Computed values

orthorhombic Li₅PS₄Cl₂ [Amm2]
functional: DFT (PBE)
heat of formation: -1.24 eV/atom

monoclinic TiSiO₄ [Cc]
functional: MACE-MPA-0 (machine-learned potential)
highest zone-center phonon frequency of the computed cell: 1042 cm^-1

monoclinic ZrO₂ [P2₁/c], (100)-plane biaxial strain: +1.6%
functional: DFT (PBE)
atomic volume: 12.3 Å^3/atom
expt.: unstrained ZrO2 (P21/c): volume 11.70 Å³/atom (diffraction)

antifluorite Mg₂Pb, -1.5% [001] uniaxial strain
functional: PET-OMat-S (machine-learned potential)
min. optical phonon freq. at Γ (imag. as negative): 162.8 cm^-1

cubic GaAl₃N₄ [P-43m]
functional: hybrid DFT (HSE06)
calculated E_gap: 4.60 eV
expt.: Al0.75Ga0.25N (alloy, wurtzite, P63mc): band gap 5.25 eV (film, 300 K, deep-UV photoluminescence)

cubic Cd₄TeS₃ [P-43m], +1.6% [111] uniaxial strain
functional: Stillinger-Weber (force field)
remark: without LO-TO splitting
top zone-centre optical mode: 364 cm^-1

tetragonal Mn₆SiSnC₂ [P4/mmm]
functional: SevenNet-0 (machine-learned potential)
heat of formation: -0.16 eV/atom

Pt5Ni3Ge2Si6 [Pm], +2.25% uniaxial strain along [100]
functional: DFT (r2SCAN)
mean density of states in a window of roughly ±0.4 eV centred on EF: 0.290 states/eV per atom

tetragonal ZrOS [P-4m2]
functional: GW (G₀W₀@PBEsol)
calculated direct band gap: 2.417 eV

monoclinic PbGe₃Se₄ [Pm], (001)-plane biaxial strain: -1.5%
functional: rev-vdW-DF2
average electron effective mass: 0.22 m_0

tetragonal HfTiO₄ [P-4m2], lattice parameters set to HfZrO₄ values
functional: GW (G₀W₀@PBE)
calculated E_gap: 3.40 eV
expt.: HfTiO4 (orthorhombic, Pbcn): optical gap 3.42 eV (film, annealed, indirect allowed transition, XPS Hf:Ti 0.38:0.62, optical absorption)

hexagonal NbMoCo₆ [P-6m2], -2.25% [0001] uniaxial strain
functional: DFT (PBE)
cell length a: 5.161 Å
lattice constant c: 4.024 Å
density: 9.706 g/cm³
avg. NN distance rNN: 2.476 Å
min. Co–1NN distance: 2.440 Å
longest Co–neighbour distance in the first coordination sphere: 2.720 Å

ZnBe2N2 [P-3m1]
functional: DFT (PBEsol)
static k value: 28.8

AlN, (0001)-plane biaxial strain: -1.5%
functional: DFT (PBE)
remark: without LO-TO splitting
top zone-centre optical mode: 720 cm^-1
expt.: AlN (F-43m): highest zone-centre phonon 646 cm⁻¹ (film, infrared spectroscopic ellipsometry)

SiGe [Cm], +1.6% biaxial strain in the (010) plane, other dimensions held
functional: GFN1-xTB (tight binding)
E(ε) − E(0): 6.406 meV/atom
average of the two in-plane principal stresses (tension taken as positive): 2.652 GPa

rhombohedral Ge₃Si₇ [R3m]
functional: DFT (r2SCAN)
mh* (harmonic average over directions): 0.182 m_0

trigonal MgBe₂P₂ [P-3m1]
functional: DFT-LDA
min. optical phonon freq. at Γ (imag. as negative): 162.7 cm^-1
direction-averaged optical dielectric constant: 9.692
isotropically averaged refractive index n(λ → ∞): 3.113
linear birefringence (e-ray index minus o-ray index): 0.050

RuCuAl4 [I422], +1% uniaxial strain along [110]
functional: DFT (r2SCAN)
calculated E_gap: 0.00 eV

rhombohedral YSc₄N₅ [R-3m], (10-10)-plane biaxial strain: -0.8%
functional: DFT (PBEsol)
atomic volume: 11.6 Å^3/atom

hexagonal Na₂VGe₃O₉ [P6₃/m]
functional: DFT (r2SCAN)
magnetization M: 0.00 μB/atom

monoclinic NiWO₄ [P2/c], +1% [100] uniaxial strain
functional: DFT (r2SCAN)
remark: not the ground state
largest atomic spin magnetic moment: 1.648 μ_B
E(ε) − E(0): 0.539 meV/atom
uniaxial stress σ (positive in tension): 1.642 GPa
expt.: NiWO4 (P2/c): ordered moment 2.25 μB (for Ni, by neutron diffraction, on a single crystal)

monoclinic InGaPSb [Cm]
functional: rVV10
heat of formation: -0.11 eV/atom

L12 MnNi3 [Pm-3m]
functional: DFT (r2SCAN)
magnetization M: 1.39 μB/atom
expt.: saturation moment per atom 1.1 μB (Cu3Au type, 0 K, ordered)

wurtzite InSb [P63mc], -1.5% biaxial strain in the (0001) plane
functional: r²SCAN+rVV10
calculated E_gap: 0.15 eV
expt.: unstrained InSb (cubic, F-43m): band gap 0.18 eV (300 K)

orthorhombic MnHfO₂Br₂ [Pmm2], +2.4% [010] uniaxial strain
functional: rev-vdW-DF2
magnetization M: 0.00 μB/atom

trigonal MgZn₃O₄ [P3m1], -1% [0001] uniaxial strain
functional: DFT (PBE)
min. optical phonon freq. at Γ (imag. as negative): 71.96 cm^-1

trigonal Cd₂SeTe [P3m1], (0001)-plane biaxial strain: +1.5%
functional: bond-order (force field)
remark: without LO-TO splitting
top zone-centre optical mode: 211 cm^-1

hexagonal TaWSe₄ [P-6m2], +0.75% [11-20] uniaxial strain
functional: PBE+D3(BJ)
mean density of states in a window of roughly ±0.2 eV centred on EF: 0.418 states/eV per atom
E(ε) − E(0): 0.500 meV/atom
uniaxial stress σ (positive in tension): 1.173 GPa

tetragonal ZrAl₃, (001)-plane biaxial strain: +2%
functional: SevenNet-l3i5 (machine-learned potential)
atomic volume: 17.8 Å^3/atom
expt.: unstrained ZrAl3 (I4/mmm): volume 17.28 Å³/atom (diffraction)

trigonal Hf₂ZrNbTe₈ [P-3m1]
functional: PBE+D3(BJ)
atomic volume: 27.3 Å^3/atom

rhombohedral Y₂CoAgBi₂ [R3m], (0001)-plane biaxial strain: -1%
functional: MACE-MPA-0 (machine-learned potential)
atomic volume: 24.5 Å^3/atom

hexagonal LuCo₃B₂ [P6/mmm]
functional: LAK
mean density of states in a window of roughly ±0.2 eV centred on EF: 0.549 states/eV per atom